Simulation summary

* CoNb$_{7}$ [Pm-3]: GGA-PBEsol volume 16.8 Å³/atom
* Pd$_{4}$SrO$_{8}$ [R-3m], +3% isotropic strain within the (0001) plane: GGA-PBEsol volume 15.1 Å³/atom
* Ag$_{3}$CeAs$_{2}$ [P-3m1]: SevenNet-0 (machine-learned potential) volume 20.6 Å³/atom
* Zr$_{3}$Te$_{2}$ [I4/mmm]: rev-vdW-DF2 volume 25.1 Å³/atom
* Ni$_{7}$Fe$_{6}$Cu [P4/mmm], at 1.5 gigapascals: r²SCAN volume 11.1 Å³/atom
* Ni$_{2}$CoGe$_{4}$ [R-3m]: r²SCAN volume 14.2 Å³/atom
* 6H-Ta$_{2}$Ba$_{4}$O$_{9}$ [P6$_{3}$/m], -1.2% [1-100] uniaxial strain: GGA-PBEsol volume 17.3 Å³/atom [experiment: unstrained Ta2Ba4O9 (P63/m): volume 17.83 Å³/atom (diffraction)]
* Pd$_{2}$La$_{3}$Ge$_{2}$ [Immm]: HSE volume 25.5 Å³/atom
* Na2CO3 [P63/mmc], -0.5% biaxial strain in the (0001) plane: GGA-PBEsol volume 12.2 Å³/atom [experiment: unstrained Na2CO3 (C2/m): volume 11.56 Å³/atom (295 K, diffraction)]
* AlGa$_{3}$Se$_{3}$S [P3m1], at 4.5 gigapascals: PBEsol+D3(BJ) volume 20.7 Å³/atom
* SnSiC$_{2}$ [Pmm2]: r²SCAN volume 15.8 Å³/atom
* ZnIrCrTi [F-43m], parallel spin alignment: OFR2 volume 13.9 Å³/atom
* RhAuO$_{2}$ [R-3m]: BLYP volume 13.8 Å³/atom
* Hf2Te [C2/m]: r²SCAN volume 24.1 Å³/atom
* Pd$_{2}$NdSrAs$_{2}$ [Imm2]: GGA-PBEsol volume 21.7 Å³/atom
* Ni$_{3}$PdB$_{2}$ [Fmm2], -1% [100] uniaxial strain: BEEF-vdW volume 9.7 Å³/atom
* PtTi$_{3}$ [Pm-3n]: GGA-PBEsol volume 15.4 Å³/atom [experiment: volume 15.91 Å³/atom (diffraction)]
* HfNb6C2N5 [Imm2]: HISS volume 10.8 Å³/atom
* Cu$_{5}$Ag [P2/m]: r²SCAN volume 12.5 Å³/atom
* In$_{2}$Ag$_{2}$Cu$_{4}$Ni [C2/m]: GGA-PBEsol volume 14.4 Å³/atom
* MgHg2ZnTe4 [Pmm2], -3% uniaxial strain along [001]: optB88-vdW volume 34.2 Å³/atom
* C$_{6}$Cl$_{4}$O$_{2}$ [P2$_{1}$/c], +1.5% isotropic strain within the (001) plane: HSE06+D3 volume 18.0 Å³/atom [experiment: unstrained C6Cl4O2 (P21/c): volume 17.01 Å³/atom (100 K, diffraction)]
* 2H-niobium(IV) selenide: HSE06+D3(BJ) volume 20.6 Å³/atom [experiment: volume 21.44 Å³/atom (diffraction)]
* TaSc$_{2}$N$_{3}$O [Immm]: HSE volume 12.5 Å³/atom
* Ta3B4 [Immm], +0.75% uniaxial strain along [001]: PET-OMat-S (machine-learned potential) volume 10.5 Å³/atom [experiment: unstrained Ta3B4 (Immm): volume 10.30 Å³/atom (diffraction)]
* In$_{5}$PdY$_{3}$ [P-62m], +1.5% [1-100] uniaxial strain: GGA-PBEsol volume 23.4 Å³/atom
* AlRu$_{2}$Nb [P4/mmm], -0.5% isotropic strain within the (100) plane: r²SCAN volume 14.5 Å³/atom [experiment: unstrained AlRu2Nb (Fm-3m): volume 14.43 Å³/atom (diffraction)]
* Cu$_{2}$Ti [Cmcm], +0.75% [001] uniaxial strain: GGA-PBEsol volume 12.9 Å³/atom
* B2 ZrCu, +4.5% [111] uniaxial strain: MACE-MPA-0 (machine-learned potential) volume 17.8 Å³/atom
* NiPt$_{5}$As [P4/mmm]: r2SCAN+rVV10 volume 15.3 Å³/atom
* IrHf [P4/mmm]: GGA-PBEsol volume 16.9 Å³/atom
* AlB$_{2}$N$_{3}$ [Cmc2$_{1}$]: GGA-PBEsol volume 7.2 Å³/atom